Simulation summary

SnGeSi$_{2}$O$_{8}$ [Imm2]
functional: PBEsol
electron band mass: 0.30 m0

trigonal Te [P3$_{1}$21], uniaxially strained by -2.25% along [11$\bar{2}$0]
functional: PBEsol
strain energy: 1.802 meV atom⁻¹
applied uniaxial stress (σ > 0 for tension): -0.808 GPa

Tl2Cu2SnS4 [Ibam]
functional: PBEsol
length of lattice vector a: 5.212 Å
cell length b: 11.31 Å
unit-cell parameter c: 13.36 Å
ρ: 6.599 g cm⁻³
mean nearest-neighbor separation: 2.499 Å
minimum distance from S to its nearest neighbors: 2.274 Å
experiment: a = 5.379, b = 11.268, c = 13.413 Å (175 K, diffraction, on the paper's own axes)

Sc$_{3}$InN$_{4}$ [R$\bar{3}$m]
functional: r2SCAN
calculated energy gap: 0.81 eV

Mn$_{2}$Co$_{4}$GeSb [R$\bar{3}$m]
functional: LDA
ΔH$_{f}$: -0.10 eV atom⁻¹

As2Se3, sheet, +2.4% biaxial strain in its plane
functional: LDA
strain energy: 7.096 meV atom⁻¹
mean in-plane stress (σ$_{xx}$ + σ$_{yy}$)/2 (negative in compression): 0.927 N/m

In$_{4}$Ga$_{2}$P$_{3}$Sb$_{2}$As [Cm]
functional: vdW-DF-cx
ΔH$_{f}$: -0.15 eV atom⁻¹

Al$_{2}$Ge$_{4}$O$_{11}$ [P$\bar{1}$], uniaxially strained by +0.5% along [010]
functional: r2SCAN+D3(BJ)
length of lattice vector a: 5.274 Å
cell length b: 5.326 Å
unit-cell parameter c: 9.435 Å
ρ: 3.774 g cm⁻³
mean nearest-neighbor separation: 1.737 Å
minimum distance from O to its nearest neighbors: 1.689 Å

Bi$_{2}$FeAlO$_{6}$ [R3], uniaxially strained by -1% along [0001]
functional: PBEsol
remark: not the ground state
length of lattice vector a: 5.483 Å
unit-cell parameter c: 13.42 Å
ρ: 8.509 g cm⁻³
mean nearest-neighbor separation: 1.998 Å
minimum distance from Al to its nearest neighbors: 1.884 Å
longest Al–X distance (X = first-shell neighbor): 1.967 Å

zinc-blende AlP
functional: GW (G0W0@PBE)
calculated lowest direct band-gap energy E$_{dir}$: 3.963 eV
experiment: smallest direct gap 3.63 eV (zincblende, at zone centre, extrapolated to 0 K)

GdPdSi$_{3}$ [P2/m]
functional: PBE+U
V/N: 18.3 Å³ per atom

ZrSiC$_{2}$ [P6$_{3}$mc]
functional: r2SCAN+rVV10
ΔH$_{f}$: -0.10 eV atom⁻¹

CrMoN2 [P-3m1], +2.4% biaxial strain in the (0001) plane, other dimensions held
functional: PBEsol
remark: doubtful
calculated energy gap: 0.00 eV

BiGaAsSb [R3m]
functional: MACE-MPA-0 (machine-learned potential)
ΔH$_{f}$: 0.06 eV atom⁻¹

α-MoCl$_{3}$, -3.6% isotropic strain within the (001) plane
functional: HSE06@PBE
calculated energy gap: 2.63 eV

ScAlN$_{2}$ [P4/mmm]
functional: PW91
remark: without LO-TO splitting
highest optical phonon frequency at Γ: 621 cm⁻¹

RbTlBi$_{2}$O$_{4}$ [C2], uniaxially strained by +2% along [100]
functional: r2SCAN+D3(BJ)
calculated lowest direct band-gap energy E$_{dir}$: 2.479 eV

ScGe$_{2}$SbTe$_{5}$ [P3m1]
functional: r2SCAN
calculated energy gap: 0.35 eV

SiSn [P3m1], +1% biaxial strain in the (11-20) plane
functional: MACE-MPA-0 (machine-learned potential)
strain energy: 1.551 meV atom⁻¹
mean in-plane stress σ$_{∥}$ (positive = tensile): 0.906 GPa

SnPb$_{5}$C$_{4}$Ge$_{2}$ [P3m1], pressure: 2 GPa
functional: PBEsol
length of lattice vector a: 3.610 Å
unit-cell parameter c: 22.06 Å
ρ: 8.990 g cm⁻³
mean nearest-neighbor separation: 2.387 Å
minimum distance from Ge to its nearest neighbors: 2.766 Å
longest Ge–X distance (X = first-shell neighbor): 3.007 Å

tetragonal PbTiO$_{3}$ [P4mm], -1% isotropic strain within the (001) plane
functional: PBEsol
strain energy: 0.565 meV atom⁻¹
mean in-plane stress σ$_{∥}$ (positive = tensile): -0.941 GPa

Sn$_{2}$GeSi [C2/m], +3% isotropic strain within the (100) plane
functional: HSE06
calculated energy gap: 0.00 eV

TiMoN2O2 [C2/m], +0.5% biaxial strain in the (010) plane
functional: PET-OMat-S (machine-learned potential)
strain energy: 0.552 meV atom⁻¹
mean in-plane stress σ$_{∥}$ (positive = tensile): 1.327 GPa

CsRbFCl [P4mm], uniaxially strained by +1% along [110]
functional: HSE06@PBE
calculated energy gap: 6.21 eV